Computed values

compound; space group; case; measured; method; remark; result
Y4ZnAl3; P4/mmm, No. 123; -; -; BLYP; -; theoretical band gap 0.0 eV
Fe2Zn2Ge; P-3m1, No. 164; -; -; LDA+SOC; -; net magnetization 0.7 μB per atom
Cs4Rb2OTe2; C2/m, No. 12; -; -; r2SCAN+D3(BJ)-ATM; -; ΔHf -1.2 eV atom⁻¹
PtSSe; P3m1; at 4 GPa; -; HSE06+D3(BJ); -; theoretical band gap 0.0 eV
ordered TiIn0.2Al0.8; P4/mmm, No. 123; -; -; DFT-PBEsol; -; ΔHf -0.4 eV atom⁻¹
HFeO2; P1, No. 1; -; HFeO2 (goethite, Pnma): ordered moment 3.8 μB (for Fe); rVV10; -; largest local spin magnetic moment μ_spin 3.539 μB
In2NiCu; P4/mmm, No. 123; -; -; r2SCAN+rVV10; -; "density of states within about 0.2 eV of the Fermi energy 0.250 states/eV per atom; average Fermi velocity 10.06 10⁵ m/s"
Rb3TaTeSePo2; Cm; -; -; WC; -; volume 41 Å³/atom
SrZn2GaSi; I4mm; +2.4% uniaxial strain along [100], other dimensions held; -; DFT-PBEsol; -; theoretical band gap 0.0 eV
ScTaAl4; F-43m, No. 216; -; -; vdW-DF-cx; -; volume 17 Å³/atom
Ti4CuZn; P4/mmm, No. 123; -; -; PET-OMat-S (machine-learned potential); -; K0 108 GPa
K2SrSnS4; I-42m, No. 121; -4.5% biaxial strain parallel to (001), zero out-of-plane strain; -; r2SCAN+D3(BJ); without LO-TO splitting; highest Γ-point phonon frequency 342 cm-1
GaPS3Se; P1, No. 1; -; -; DFT-PBEsol; -; "relative permittivity εr (electronic contribution, averaged over directions) 6.423; static refractive index n(0) averaged over directions 2.534"
Na3LuO3; Pm-3m, No. 221; -; -; DFT-PBEsol; -; "lowest optical-branch frequency at the BZ center (negative for an imaginary mode) 129.2 cm-1; relative permittivity εr (electronic contribution, averaged over directions) 3.693; directionally averaged lattice thermal conductivity κL at room temperature 11.11 W/mK; κl,avg (300 K, no isotope scattering) 11.12 W/mK; static refractive index n(0) averaged over directions 1.922; linear birefringence (e-ray index minus o-ray index) 0.000"
YNi4Sn; Cmmm, No. 65; -; -; DFT (r2SCAN); -; density of states within about 0.4 eV of the Fermi energy 0.767 states/eV per atom
InAl3P3Sb; Pmm2; +3% biaxial strain in the (001) plane; -; PET-OMAD-S (machine-learned potential); -; "E(ε) − E(0) 11.07 meV atom⁻¹; average of the two in-plane principal stresses (tension taken as positive) 2.484 GPa"
Li2PbSnS2Se2; C2, No. 5; -; -; DFT (r2SCAN); -; volume 24 Å³/atom
Cr6ZnSi; P4/mmm, No. 123; -; -; DFT-PBEsol; doubtful; net magnetization 0.6 μB per atom
YCoAl5; P4/mmm; on the lattice of ScCoAl5; -; r2SCAN-L; -; density of states within about 0.2 eV of the Fermi energy 0.266 states/eV per atom
InSeS; P21/c; -; -; DFT-PBEsol; -; static εr 14
MgZnGeSe3S; P1, No. 1; -; -; GW (G₀W₀@HSE06); -; theoretical band gap 3.2 eV
ordered Ga0.25Al0.75N; Amm2, No. 38; -0.5% biaxial strain parallel to (001); -; DFT (r2SCAN); -; "cell length a 3.098 Å; b lattice parameter 6.196 Å; lattice parameter c 8.844 Å; volumetric mass density 4.044 g/cc; average nearest-neighbor distance 1.891 Å; min. Ga–1NN distance 1.934 Å"
LiYTe2; P4/mmm, No. 123; -; -; DFT-PBEsol; -; lowest optical-branch frequency at the BZ center (negative for an imaginary mode) 26.86 cm-1
B3GaN4; P3m1, No. 156; -; -; r2SCAN+D4; -; theoretical band gap 3.6 eV
Ca2MgTe3; P-3m1; -; -; r2SCAN+D4; without LO-TO splitting; highest Γ-point phonon frequency 248 cm-1
NiSn; P63/mmc; +0.75% uniaxial strain along [0001]; unstrained NiSn (P63/mmc): volume 18.18 Å³/atom (diffraction); DFT (r2SCAN); -; volume 17 Å³/atom
Ta2Se; P4/nmm, No. 129; -; -; rVV10; without LO-TO splitting; highest Γ-point phonon frequency 203 cm-1
PbCdZn6Se8; P-42m; -; -; LMBJ; -; electron band mass 0.28 m_e
NbAu5; Cmmm, No. 65; -1.6% [001] uniaxial strain; -; DFT-PBEsol; -; lowest optical-branch frequency at the BZ center (negative for an imaginary mode) 57.16 cm-1
ordered Ga0.2Al0.8Sb; I-4m2, No. 119; -; -; DFT (LDA); -; electron band mass 0.14 m_e
ordered W0.25Mo0.75Se2; P-6m2, No. 187; -0.75% [11-20] uniaxial strain; -; r2SCAN+D3(BJ); -; volume 20 Å³/atom
VNb2Mn3; P4/mmm, No. 123; -; -; PET-OMat-S (machine-learned potential); without LO-TO splitting; highest Γ-point phonon frequency 328 cm-1